Simulation summary

HSE06 hybrid DFT run on ScInPbCl6 [P312], +0.5% uniaxial strain along [0001] finished: calculated band gap Eg = 4.35 eV
HSE06 hybrid DFT run on Li₃VSSe₃ [R3m] finished: calculated band gap Eg = 2.64 eV
DFT-LDA run on 1T-TiSe₂, +0.75% uniaxial strain parallel to [1-100] finished: calculated band gap Eg = 0.00 eV [measured: unstrained TiSe2 (1T, normal state (1x1x1), P-3m1): band gap 0.08 eV (300 K, ARPES)]
r2SCAN meta-GGA run on Mo5Fe3 [Cmmm] finished: calculated band gap Eg = 0.00 eV
r2SCAN meta-GGA run on Gd2S3-type Sc₂O₃ [Pnma] finished: calculated band gap Eg = 2.88 eV [measured: Sc2O3 (Ia-3): band gap 6.0 eV (approximate)]
HSEsol run on Sn₂HfSe₅S [Cm], keeping the Sn₂PtSe₅S lattice finished: calculated band gap Eg = 0.75 eV
r2SCAN+rVV10 run on ε-MoO₃, -1.5% (001) biaxial strain finished: calculated band gap Eg = 2.00 eV [measured: unstrained MoO3 (orthorhombic alpha-MoO3, Pnma): band gap 3.2 eV]
r2SCAN meta-GGA run on K₂MnBr₄ [I4/mmm] (remark: not the ground state) finished: calculated band gap Eg = 2.08 eV
HSE06+D3(BJ) run on C₄O₆ [P2₁/c] finished: calculated band gap Eg = 4.90 eV
B1WC run on CdHgZn₄S₆ [P3m1] finished: calculated band gap Eg = 1.72 eV
DFT (PBEsol) run on MnNi₂In₃ [P4/mmm], P = 1.5 GPa finished: calculated band gap Eg = 0.00 eV
HISS run on TiHfTaSe6 [P3m1] finished: calculated band gap Eg = 0.00 eV
r2SCAN0+SOC run on Mg₃SnSeTe₃ [R3m] finished: calculated band gap Eg = 1.36 eV
HSE06 hybrid DFT run on Fe₃AlInSi₃ [P-1], +2% (001) biaxial strain, out-of-plane dimension fixed finished: calculated band gap Eg = 0.95 eV
evGW0@r2SCAN run on Al₂CuAgO₄ [P-6m2] finished: calculated band gap Eg = 2.29 eV
r2SCAN meta-GGA run on ScWN₃ [R3c] finished: calculated band gap Eg = 1.78 eV